Computed values

When Ta3Ni4 [R-3] is calculated with PBE, the calculated energy gap is 0.00 eV.

We ran PBEsol on CoCu [P3m1] (on the lattice of CoAl) and found that its mean NN distance is 2.490 Å and its Cu-site bond length averaged over the 12 nearest neighbours is 2.628 Å.

When unstrained TiSi (Pnma) is measured, the band gap is 0 eV (metallic, no gap). When B27 TiSi (+1% uniaxial strain along [010]) is calculated with WC, the calculated energy gap is 0.00 eV.

We ran PBE+U on GdCu9Sn4 [I4/mcm] and found that its cell parameter a is 8.662 Å and its unit-cell parameter c is 12.43 Å.

When Ca2Ge [P63/mmc] is calculated with PBEsol, the cell parameter a is 5.074 Å, the unit-cell parameter c is 6.928 Å, the mass density is 3.285 g/cm^3, the mean NN distance is 3.087 Å, the shortest Ca–neighbor distance in the first coordination shell is 2.929 Å and the longest Ca–X distance (X = first-shell neighbor) is 3.464 Å.

We ran PBE on ZrNbSi2 [Pmmm] (at 2.5 GPa) and found that its lowest Γ-point phonon frequency excluding acoustic modes (imaginary reported as negative) is 36.70 cm^-1.

When ordered W0.5Mo0.5N [P3m1] (-0.8% biaxial strain in the (0001) plane) is calculated with PBE, the cell parameter a is 2.835 Å, the unit-cell parameter c is 11.56 Å, the mass density is 12.70 g/cm^3, the mean NN distance is 2.157 Å, the shortest N–neighbor distance in the first coordination shell is 2.131 Å and the longest N–X distance (X = first-shell neighbor) is 2.249 Å.

When Ge2Sb2SeTe4 [Cm] is calculated with PBE (remark: doubtful: it includes the strain energy of another functional's geometry), the ΔHf is -0.07 eV per atom.

We ran CHGNet 0.3.0+D3(BJ) (machine-learned potential) on ordered Cd0.5Zn0.5Te [P3m1] and found that its lowest Γ-point phonon frequency excluding acoustic modes (imaginary reported as negative) is 16.01 cm^-1.

We ran PBEsol on YSc3AlN5 [I4mm] and found that its volume per atom is 11.4 Å³ per atom.

We ran LDA on CsRbTiCl6 [F-43m] and found that its lowest Γ-point phonon frequency excluding acoustic modes (imaginary reported as negative) is 63.35 cm^-1.

Measurements on unstrained Cd (P63/mmc) find a volume of 21.59 Å³/atom (diffraction). When hcp Cd (-1.5% biaxial strain in the (0001) plane) is calculated with PBEsol (remark: doubtful: the k-mesh, or the interpolation on it, may be too coarse), the volume per atom is 20.4 Å³ per atom.

When CoRu3Si8 [Pm-3m] is calculated with PBE, the volume per atom is 14.7 Å³ per atom.

When hcp Cs is calculated with PBE, the mean density of states in a window of roughly ±0.2 eV centred on EF is 1.251 states/eV per atom and the Fermi-surface average of vF is 5.292 10⁵ m/s.

We ran LDA on Ge2InGaTe5 [P3m1] and found that its ΔHf is -0.15 eV per atom.

We ran r2SCAN on Ga2AlSb3 [C2221] and found that its cell parameter a is 6.148 Å, its length of lattice vector b is 18.45 Å, its unit-cell parameter c is 6.149 Å, its mass density is 5.065 g/cm^3 and its mean NN distance is 2.659 Å.